BiClO2Zn (space group P4mm); r2SCAN+D4; cell volume per atom: 17.7 Å³/atom
In15O24Pb (space group P2); HSE06; cell volume per atom: 13.2 Å³/atom
Cd2Hf2Mn (space group I4/mmm); r2SCAN; cell volume per atom: 19.8 Å³/atom
chalcopyrite AgAlSe2 (space group I-42d); r2SCAN; cell volume per atom: 24.6 Å³/atom; vs observed: volume 23.83 Å³/atom (diffraction)
Sc3CO2 (space group P63/mmc); r2SCAN; cell volume per atom: 11.8 Å³/atom
CaNiSi (space group P21/c); r2SCAN; cell volume per atom: 18.4 Å³/atom
Al2B2Mn3 (space group Cmmm); r2SCAN; cell volume per atom: 10.9 Å³/atom
Cr8K5S16 (space group R-3m); r2SCAN; cell volume per atom: 22.2 Å³/atom
Ag48HgS23 (space group Amm2); r2SCANh; cell volume per atom: 20.8 Å³/atom
β1-NiZn (space group P4/mmm); r2SCAN; cell volume per atom: 11.6 Å³/atom; vs observed: volume 12.19 Å³/atom (diffraction)
Nb3OsO (space group Im-3); r2SCAN; cell volume per atom: 14.8 Å³/atom
Cu22Yb6Zn (space group Fm-3m); r2SCAN; cell volume per atom: 15.0 Å³/atom
Al2MgSe4 (space group R-3m); r2SCANh; cell volume per atom: 24.6 Å³/atom
Ba8O21Ti6 (space group P4/nmm); r2SCAN+U+rVV10; cell volume per atom: 13.6 Å³/atom
BaO4Zn3 (space group P3_121); r2SCAN+rVV10; cell volume per atom: 13.8 Å³/atom
AgBa2CsF2Hg2Se2Te2 (space group Cm); r2SCAN; cell volume per atom: 29.6 Å³/atom
Ge2Sb (space group Cmcm); r2SCAN; cell volume per atom: 27.5 Å³/atom
AlO32Ti15 (space group P-4m2); r2SCAN+U; cell volume per atom: 11.4 Å³/atom
Au3Ir4PtTi8Zn2 (space group Amm2); r2SCAN; cell volume per atom: 15.8 Å³/atom
In2N4SnZn (space group I-42m); HSE06; cell volume per atom: 14.5 Å³/atom
BaCaO4Si (space group Pnma); r2SCAN; cell volume per atom: 13.9 Å³/atom; vs observed: BaCaO4Si (P63mc): volume 13.17 Å³/atom (diffraction)
GeTh (space group I4_1md); r2SCAN; cell volume per atom: 28.4 Å³/atom; vs observed: GeTh (Fm-3m): volume 27.45 Å³/atom (diffraction)
Cu2I5V (space group Cm); revTPSS; cell volume per atom: 30.8 Å³/atom
C7Pa2Sc6 (space group C2/m); r2SCAN; cell volume per atom: 15.2 Å³/atom
BaLaPd4GeSi3 (space group P4/mmm); r2SCAN; cell volume per atom: 20.1 Å³/atom
In3S4Se (space group Cm); r2SCAN; cell volume per atom: 26.0 Å³/atom
CoGa8Zr2 (space group P4/mmm); r2SCAN; cell volume per atom: 16.3 Å³/atom
Al2WZn (space group I4/mmm); r2SCAN+rVV10; cell volume per atom: 14.5 Å³/atom
C3Sc4 (space group I-43d); r2SCAN+rVV10; cell volume per atom: 13.2 Å³/atom
Bi3KSr7Te3 (space group R3); r2SCAN+rVV10; cell volume per atom: 36.3 Å³/atom
Sc2ZrSi2 (space group P4/mbm); r2SCAN; cell volume per atom: 19.2 Å³/atom
CuInMg2O16W4 (space group P2/c); HSE06; cell volume per atom: 11.4 Å³/atom